Compound	Symmetry	System	Method	Result	experiment
La2NiO4	Fmmm	+2.4% biaxial strain in the (110) plane	DFT-PBEsol	a 5.271 Å; b lattice parameter 5.542 Å; length of lattice vector c 12.71 Å; crystallographic density D_x 7.164 g/cm^3; ⟨d_NN⟩ 2.143 Å; shortest Ni–X distance (X in the first shell) 1.912 Å	unstrained La2NiO4 (Fmmm): density 7.02 g/cm³ (powder, 298 K, from literature cell parameters, X-ray density)
ordered WS1.25Se0.75	Cm	+1% uniaxial strain along [001]	PBE+D3(BJ)	a 25.39 Å; b lattice parameter 3.194 Å; length of lattice vector c 5.594 Å; crystallographic density D_x 8.501 g/cm^3; ⟨d_NN⟩ 2.441 Å; shortest W–X distance (X in the first shell) 2.404 Å	-
AlB3N3P	P-6m2	-	rev-vdW-DF2	a 3.097 Å; length of lattice vector c 12.68 Å; crystallographic density D_x 2.087 g/cm^3; ⟨d_NN⟩ 1.788 Å	-
perovskite SrBiO3	-	-	DFT (r2SCAN)	a 5.958 Å; b lattice parameter 6.140 Å; length of lattice vector c 10.38 Å; crystallographic density D_x 7.355 g/cm^3; ⟨d_NN⟩ 2.226 Å; lattice angle β of the conventional cell 124.9 degrees	a = 5.948 Å (diffraction refinement in P21/n, on the paper's own axes)
Hg4InFeO7	P6_3/mmc	-	PBE+U	a 3.522 Å; length of lattice vector c 38.34 Å	-
InAlPAs	R3m	-1% biaxial strain in the (10-10) plane	DFT-PBEsol	a 4.088 Å; length of lattice vector c 19.89 Å; crystallographic density D_x 4.324 g/cm^3; ⟨d_NN⟩ 2.457 Å; shortest As–X distance (X in the first shell) 2.430 Å; longest As–X distance (X = first-shell neighbor) 2.560 Å	-
Li2TaNbO6	R-3	-1.5% uniaxial strain along [11-20]	DFT-PBEsol	a 5.154 Å; length of lattice vector c 13.79 Å; crystallographic density D_x 6.077 g/cm^3; ⟨d_NN⟩ 1.971 Å; shortest Nb–X distance (X in the first shell) 1.971 Å; longest Nb–X distance (X = first-shell neighbor) 1.982 Å	-
Nb3AsP2	C2	-	DFT (r2SCAN)	a 4.781 Å; b lattice parameter 11.55 Å; length of lattice vector c 7.540 Å; crystallographic density D_x 6.972 g/cm^3; ⟨d_NN⟩ 2.546 Å; lattice angle β of the conventional cell 108.0 degrees	-
PdRuFe4	Cmme	-1.2% biaxial strain in the (001) plane	DFT-PBE	a 2.876 Å; b lattice parameter 4.242 Å; length of lattice vector c 25.16 Å; crystallographic density D_x 9.324 g/cm^3; ⟨d_NN⟩ 2.476 Å; shortest Pd–X distance (X in the first shell) 2.563 Å	-
CoCuGaSb	Pmc21	+2% biaxial strain in the (001) plane	DFT-PBEsol	a 3.710 Å; b lattice parameter 5.981 Å; length of lattice vector c 5.543 Å; crystallographic density D_x 8.476 g/cm^3; ⟨d_NN⟩ 2.438 Å; shortest Ga–X distance (X in the first shell) 2.359 Å	-
hydrophilite (calcium dichloride)	-	-2% biaxial strain in the (100) plane	DFT-PBEsol	a 6.319 Å; b lattice parameter 6.274 Å; length of lattice vector c 4.043 Å; crystallographic density D_x 2.299 g/cm^3; ⟨d_NN⟩ 2.700 Å; shortest Cl–X distance (X in the first shell) 2.700 Å	CaCl2 (Pnnm): a = 6.24, c = 4.2 Å (on the paper's own axes); unstrained CaCl2 (Pnnm): density 2.15 g/cm³ (given as specific gravity)
21R-carborundum	R3m	+1.6% biaxial strain in the (0001) plane	DFT-PBEsol	a 3.130 Å; length of lattice vector c 52.72 Å; crystallographic density D_x 3.126 g/cm^3; ⟨d_NN⟩ 1.894 Å; shortest C–X distance (X in the first shell) 1.892 Å; longest C–X distance (X = first-shell neighbor) 1.911 Å	unstrained SiC (21R (ccchcch stacking), R3m): a = 3.073, c = 52.78 Å (hexagonal axes); unstrained SiC (moissanite, P63mc): density 3.22 g/cm³ (single crystal)